DFT results

r²SCAN+rVV10 predicts that tetragonal Eu₄P₂O [I4/mmm] has a D_calc of 6.77 g cm⁻³, a decomposition energy (negative if stable) of 34 meV/atom, a cohesion energy of 4.64 eV per atom and a total density of states (TDOS) at E_F of 0.10 per eV per atom.
r²SCAN+rVV10 gives orthorhombic MnP₂O₆ (manganese(II) metaphosphate) [Ibam] a cell volume per atom of 14.2 Å3/atom. Experiment gives MnP2O6 (C2/c) a volume of 12.59 Å³/atom (diffraction).
r²SCAN+U predicts that monoclinic Ni₃Cu₂Na₃O₁₀ [C2/m] has a cell volume per atom of 11.2 Å3/atom.
PBE predicts that HoTa3WC5 [P63mc] (remark: 4f moments left out) has a net magnetic moment μ of 0.00 Bohr magnetons per atom.
r2SCAN predicts that orthorhombic PtIrGd [Imma] has a K_0 of 193 GPa.
r2SCAN predicts that tetragonal Ni₄NbHfSi₄ [P4/mmm] has a K_0 of 198 GPa.
r²SCAN+rVV10 gives orthorhombic Rh₃GaSe₅ [Pmn2₁] a cell volume per atom of 18.5 Å3/atom.
r2SCAN predicts that orthorhombic NiSc₂Si₂ [Immm] has a calculated band gap of 0.00 eV.